{"compound": "HfZrS4", "space_group": "P-3m1", "system": "-2.4% uniaxial strain along [1-100]", "method": "PBE+D3(BJ)", "static dielectric constant ε0": 35.0}
{"compound": "NbTaC2", "space_group": "P4/mmm", "method": "WC", "remark": "without LO-TO splitting", "highest Γ-point phonon frequency [1/cm]": 623}
{"compound": "Hg6S5Te", "space_group": "P3m1", "method": "Stillinger-Weber (force field)", "modulus of rigidity (Hill average) [GPa]": 20.82, "Hill Young's modulus EH [GPa]": 56.28, "elastic stiffness c11 [GPa]": 91.08, "elastic stiffness c12 [GPa]": 50.60, "elastic stiffness c13 [GPa]": 46.81, "elastic stiffness c33 [GPa]": 98.27}
{"compound": "AlGaAsSb", "space_group": "P3m1", "system": "+2% isotropic strain within the (0001) plane", "method": "PBE+D4", "atomic volume [Å3/atom]": 26.4}
{"compound": "NiCoRu2Si8", "space_group": "R-3m", "method": "r²SCAN", "mean density of states in a window of roughly ±0.4 eV centred on EF [states/eV per atom]": 0.366}
{"compound": "wurtzite BeO", "space_group": "P6_3mc", "system": "+0.8% isotropic strain within the (10-10) plane", "method": "revPBE+D3(BJ)", "remark": "doubtful", "frequency of the lowest Γ-point optical mode (negative values denote imaginary frequencies) [1/cm]": 285.8}
{"compound": "In2AlN3", "space_group": "P-3m1", "system": "at 2 GPa", "method": "PBE", "volume change [%]": -1.054}
{"compound": "HgSiBi2", "space_group": "P3m1", "method": "PET-MAD-S 1.6 (machine-learned potential)", "E_f [eV per atom]": 0.34}
{"compound": "MnW3", "space_group": "Pm-3n", "method": "revPBE", "remark": "doubtful", "mean density of states in a window of roughly ±0.2 eV centred on EF [states/eV per atom]": 1.093}
{"compound": "Nb3Hf2N5", "space_group": "R-3m", "method": "PBE", "theoretical band-gap energy [eV]": 0.00}
{"compound": "zinc-blende SiGe", "system": "under +3.6% shear between [110] and [001]", "method": "r²SCAN", "frequency of the lowest Γ-point optical mode (negative values denote imaginary frequencies) [1/cm]": 407.5, "ε∞ (isotropic average)": 13.04}
{"compound": "ReMoS4", "system": "sheet", "method": "PBE", "mean density of states in a window of roughly ±0.2 eV centred on EF [states/eV per atom]": 0.489}
{"compound": "Cs2IBr", "space_group": "P4/mmm", "method": "PBE", "static dielectric constant ε0": 9.9}
{"compound": "GeSe", "system": "sheet, biaxial strain ε∥ = +0.5%", "method": "HSE06", "remark": "doubtful", "IP [eV]": 6.05}
{"compound": "CoAgO2", "space_group": "R-3m", "system": "uniaxial [0001] strain of +1.5%", "method": "HSE06", "remark": "doubtful: the step to a band edge, which was taken from another method's bands, may not hold here", "theoretical minimum vertical band gap [eV]": 3.280}
{"compound": "GeSi3C3Sn", "space_group": "P3m1", "method": "revPBE+D3(BJ)", "mean density of states in a window of roughly ±0.2 eV centred on EF [states/eV per atom]": 0.170}
{"compound": "CaF2-type CoSi2", "method": "PW91", "atomic volume [Å3/atom]": 13.0, "lab value": "volume = 12.87 Å³/atom (diffraction)"}
{"compound": "AlB2-type HfB2", "space_group": "P6/mmm", "system": "uniaxial [0001] strain of -1.5%", "method": "r²SCAN", "frequency of the lowest Γ-point optical mode (negative values denote imaginary frequencies) [1/cm]": 456.4}
{"compound": "calcite-type InBO3", "space_group": "R-3c", "method": "AM05", "remark": "doubtful", "hole effective mass mh* harmonically averaged over directions [m_e]": 1.614}
{"compound": "ZnHgTe2", "space_group": "R3m", "system": "-1.2% isotropic strain within the (0001) plane", "method": "PBEsol", "strain energy per atom [meV/atom]": 2.395, "mean biaxial stress (tension positive) [GPa]": -1.006}
{"compound": "NbTaLi2O6", "space_group": "R3", "system": "(0001) in-plane biaxial strain of -1.5%, no out-of-plane cell relaxation", "method": "PBEsol", "average distance from each atom to its closest neighbor [Å]": 1.932, "smallest first-neighbour distance of niobium [Å]": 1.886, "d_max from Nb to its first coordination shell [Å]": 2.103}
{"compound": "HfZrMo4N6", "space_group": "R3", "system": "-1.6% biaxial strain in the (0001) plane", "method": "PBE", "unit cell dimension a [Å]": 4.995, "unit-cell parameter c [Å]": 17.47, "mass per unit volume [g/cm^3]": 9.733, "average distance from each atom to its closest neighbor [Å]": 2.196, "smallest first-neighbour distance of molybdenum [Å]": 2.182, "d_max from Mo to its first coordination shell [Å]": 2.224}
{"compound": "VCdO3", "space_group": "Cmcm", "method": "PBEsol", "maximum local spin moment [μ_B]": 0.965}
{"compound": "fcc Cu", "method": "PBE", "atomic volume [Å3/atom]": 11.9, "lab value": "volume = 11.79 Å³/atom (293 K, diffraction)"}